Computed values

compound, space group, case, expt., method, remark, result
ordered CdSe₀.₂Te₀.₈, #82, -, -, r²SCAN, -, hole mass (harmonic mean over directions) 0.217 m_e
zirconium diselenide (ZrSe₂), #225, -, ZrSe2 (P-3m1): density 5.47 g/cm³, GGA-PBEsol, -, density 6.018 g/cm³; mean distance to the nearest neighbour 2.816 Å; lattice constant a 6.503 Å; shortest distance from Zr to another atom 2.816 Å
NbTiSi₄, #12, on the lattice of ZrTiSi4, -, LAK, -, density of states within about 0.4 eV of the Fermi level 0.377 states/eV per atom
CaLaCr₃O₇, #4, -, -, PBE+U, -, net magnetic moment 0.25 μB per atom
cadmium bromide (CdBr₂), -, "nanosheet, on the lattice of CdCl2", -, GGA-PBEsol, without LO-TO splitting, highest zone-center phonon frequency 197 cm⁻¹
scandium niobate (ScNbO₄), #31, -, -, PBE+rVV10L, -, hole mass (harmonic mean over directions) 2.317 m_e
AgLiCu₂Te₂, #164, -, -, GGA-PBE, -, density 6.939 g/cm³; mean distance to the nearest neighbour 2.709 Å; lattice constant a 4.339 Å; lattice constant c 7.295 Å; mean distance from the Ag site to its 6 nearest neighbours 3.061 Å
SnGeO4, Cmmm, +0.75% shear strain between [100] and [001], -, GW (G0W0@PBE), -, calculated smallest direct gap 2.661 eV
BaK₂S₂, #164, -, -, GGA-PBE, doubtful, hole mass (harmonic mean over directions) 2.717 m_e
S, Pm-3m, "+1.5% uniaxial strain along [111], other dimensions held", unstrained S (Fddd): band gap 2.65 eV (direct), TPSS, -, calculated band gap 0.00 eV
Cs₂CoSe₂, #72, -, -, HSE03, not the ground state, net magnetic moment 0.60 μB per atom
ordered InTe₀.₂₅Se₀.₂₅S₀.₅, -, nanosheet, -, GGA-PBEsol, -, hole mass (harmonic mean over directions) 0.230 m_e
AlP₂N₃, #12, +1% biaxial strain in the (001) plane, -, rev-vdW-DF2, -, volume 12.3 Å³ per atom
RuCo₂Ni₂Si₁₀, #166, -1% biaxial strain in the (0001) plane, -, GGA-PBE, -, volume 13.2 Å³ per atom
ScCoP, #62, -, -, GGA-PBE, -, net magnetic moment 0.00 μB per atom
tetragonal hafnia, -, at 2 GPa, HfO2 (P21/c) at ambient pressure: volume 11.53 Å³/atom (diffraction), TPSS, -, volume 10.9 Å³ per atom
ordered In₀.₅Ga₀.₂₅Al₀.₂₅As, #6, -, -, GGA-PBE, -, lattice constant a 6.934 Å; lattice constant b 4.208 Å; lattice constant c 7.273 Å; density 4.898 g/cm³; mean distance to the nearest neighbour 2.537 Å; β of the conventional cell 90.01 °
SiGe, R3m, -1% biaxial strain in the (11-20) plane, "Si0.5Ge0.5 (alloy, amorphous): optical gap 1.43 eV (film, hydrogenated a-Si,Ge:H, about 50 at.% Ge, magnetron sputtered, Tauc plot)", GFN1-xTB (tight binding), -, calculated band gap 0.19 eV
Ba₃Ti₂SnO₉, #25, -, -, GGA-PBE, doubtful, hole mass (harmonic mean over directions) 1.206 m_e
ordered MoTe₁.₇₅S₀.₂₅, #8, +1.5% biaxial strain in the (001) plane, -, rev-vdW-DF2, -, volume 25.1 Å³ per atom
FeCoAl₂, #225, -, -, MACE-MPA-0 (machine-learned potential), -, volume 11.6 Å³ per atom
barium chloride (BaCl₂), #62, -1.2% biaxial strain in the (001) plane, -, GGA-PBEsol, -, longest distance from Ba to its first shell of neighbours 3.481 Å; strain normal to the (001) plane 1.013 %
Ni₃CuAl₄, #166, +1% biaxial strain in the (0001) plane, -, GGA-PBEsol, -, strain normal to the (0001) plane -0.457 %
MgPbO₂, #99, -, -, HSE06@PBE, -, calculated smallest direct gap 3.236 eV
Hf4C3N, R-3m, -, -, GGA-PBE, doubtful, formation energy -1.25 eV per atom
SrRuO3, I4/mcm, +0.5% biaxial strain in the (001) plane, -, GGA-PBEsol, -, strain normal to the (001) plane -0.417 %
NbTi3Si2Ge2, Pm, +3% biaxial strain in the (001) plane, -, GGA-PBE, -, lattice constant a 4.716 Å; lattice constant b 3.746 Å; lattice constant c 7.342 Å; density 5.606 g/cm³; mean distance to the nearest neighbour 2.600 Å; shortest distance from Ge to its first shell of neighbours 2.627 Å
ordered Ta₀.₇₅Nb₀.₂₅C, #65, -, -, GGA-PBEsol, -, volume 11.0 Å³ per atom
hafnium nitride (HfN), #225, at 9 GPa, -, LAK, -, density of states at the Fermi level 0.293 states/eV per atom; mean Fermi velocity 11.16 10⁵ m/s
orthorhombic Ti₃Sn, -, +1% biaxial strain in the (010) plane, -, GGA-PBE, -, "density of states within about 0.2 eV of the Fermi level 1.046 states/eV per atom; energy relative to the unstrained cell 1.752 meV/atom; mean in-plane stress, positive in tension 1.560 GPa"
silica (SiO₂), #15, +0.8% uniaxial strain along [001], unstrained SiO2 (C2/c): volume 17.22 Å³/atom (diffraction), BKS (force field), doubtful: it relaxed to a cell whose proportions differ from the given one's by over 8%, volume 13.3 Å³ per atom
IrPt, #166, -, -, SCAN, -, density of states within about 0.2 eV of the Fermi level 1.126 states/eV per atom; mean Fermi velocity 5.517 10⁵ m/s